compound; space group; system; functional; remark; result; expt.
cubic Al1 Cu1 Ir2; Fm3̄m, no. 225; -; PET-OMat-S (machine-learned potential); -; enthalpy of formation -0.37 eV atom⁻¹; -
SrHfCu4Al2; P-6m2; -; DFT (PBEsol); without LO-TO splitting; highest Γ-point phonon frequency 324 cm⁻¹; -
orthorhombic I3 In2 Na1; Immm, no. 71; ε_biax = -3% in the (010) plane; DFT (PBEsol); without LO-TO splitting; highest Γ-point phonon frequency 159 cm⁻¹; -
cooperite (PtS); -; -; rVV10; -; atomic volume 19.5 Å³/atom; volume 18.36 Å³/atom (diffraction)
monoclinic Cr2 Fe1 S4; C2/m, no. 12; ε_biax = -0.8% in the (001) plane; HSE06 hybrid DFT; -; "mean density of states in a window of roughly ±0.2 eV centred on E_F 0.208 states/eV per atom; strain energy 1.178 meV atom⁻¹; average in-plane normal stress (+ tensile, − compressive) -1.872 GPa"; -
tetragonal Rh3 Ta1 Ti2; P4/mmm, no. 123; -; vdW-DF3-opt1; -; mean density of states in a window of roughly ±0.2 eV centred on E_F 0.988 states/eV per atom; -
tetragonal La1 Lu1 P2; P4/mmm, no. 123; -; mBEEF; -; enthalpy of formation -1.62 eV atom⁻¹; -
Co2SnGe2; P-3m1; on the lattice of Co2GaGe2; HSEsol; -; calculated bandgap 0.00 eV; -
orthorhombic Al1 Cs1 S1 Se1; Ama2, no. 40; -; vdW-DF-cx; doubtful: it includes the strain energy of another functional's geometry; enthalpy of formation -1.30 eV atom⁻¹; -
monoclinic Ge3 S2 Sn2 Te3; Cm, no. 8; -0.5% [100] uniaxial strain; HSE06 hybrid DFT; -; calculated bandgap 0.80 eV; -
monoclinic Cl2 Hg1 S2 Sb2; C2/m, no. 12; -; r2SCAN meta-GGA; -; enthalpy of formation -0.52 eV atom⁻¹; -
orthorhombic Cr1 Pd2 Pt8 W1; Fmmm, no. 69; -; r²SCAN+rVV10; -; magnetic moment 0.18 μB/atom; -
Cd2HgZnSe4; Cm; -; Stillinger-Weber (force field); without LO-TO splitting; highest Γ-point phonon frequency 304 cm⁻¹; -
tetragonal Sn1 Sr4 Te5; I4/mmm, no. 139; -1.5% [001] uniaxial strain; evGW0@PBEsol; -; calculated direct band gap 1.285 eV; -
monoclinic Cs2 Li2 O4 Th1; C2/m, no. 12; -; DFT (PBEsol); -; bulk modulus K 52 GPa; -
ilmenite-type ZnGeO₃; R3̄, no. 148; -; r2SCAN meta-GGA; doubtful: two programs disagree under PBEsol; optical anisotropy Δn (n_e − n_o) -0.043; -
Mg2Pd2Al; Immm; -; r2SCAN meta-GGA; -; mean density of states in a window of roughly ±0.2 eV centred on E_F 0.358 states/eV per atom; -
orthorhombic Ca2 Cu1 O3; Immm, no. 71; [100] axis strained by -3%, remaining dimensions unchanged; PET-OMat-S (machine-learned potential); -; wavenumber of the lowest-lying optical phonon at the Brillouin zone centre (negative if imaginary) 158.9 cm⁻¹; -
Co2AsPO8; P-1; -; vdW-DF3-opt1; -; excess enthalpy over a mechanical mixture of C2/m CoAsO₄ and C2/m CoPO₄ 6.959 meV atom⁻¹; -
monoclinic Br3 Cl1 H3 I2 Li3; Cm, no. 8; ε_biax = -0.5% in the (001) plane; r2SCAN meta-GGA; -; "strain energy 0.118 meV atom⁻¹; average in-plane normal stress (+ tensile, − compressive) -0.146 GPa"; -
CdSnBr6; R-3; -; DFT (PBEsol); without LO-TO splitting; highest Γ-point phonon frequency 192 cm⁻¹; -
cubic Mo5 W3; Im3̄m, no. 229; -; DFT-LDA; -; mean density of states in a window of roughly ±0.2 eV centred on E_F 0.564 states/eV per atom; -
orthorhombic Ga2 Ge1 O4; Ama2, no. 40; -; DFT (PBEsol); -; enthalpy of formation -1.65 eV atom⁻¹; -
monoclinic As1 Ga2 P3 Si1 Zn1; Cm, no. 8; -; HSE06 hybrid DFT; -; atomic volume 20.3 Å³/atom; -